[r2SCAN] monoclinic SrZrSi2O7 (P21/c): V/N = 13 Å³/atom [measured: volume 13.28 Å³/atom (295 K, diffraction)]
[r2SCAN] olivine-type Mg2SnSe4: a-axis lattice thermal conductivity at 300 K (r2SCAN, phonon BTE) = 1.22 W/m-K, κ_lat,b (300 K, BTE, r2SCAN) = 1.88 W/m-K, κph ∥ c (300 K, BTE, r2SCAN) = 2.39 W/m-K, phonon mean-free-path at a normalised accumulated thermal conductivity of 0.5 at 300 K (Peierls–Boltzmann equation, r²SCAN) = 32.1 nm, average lattice thermal conductivity κL at 300 K without isotope scattering (Boltzmann transport equation, r2SCAN) = 1.86 W/m-K, Γ_4ph/Γ_total of heat-carrying phonons at 300 K (r2SCAN, BTE) = 6.4 %
[r2SCAN] (311)-oriented cubic ScFeCo2 surface (Fm-3m): surface formation energy = 2.1 J m⁻²
[r2SCAN] monoclinic Cu2GaTe3 (Cc): net magnetic moment μ = 0.0 μB per atom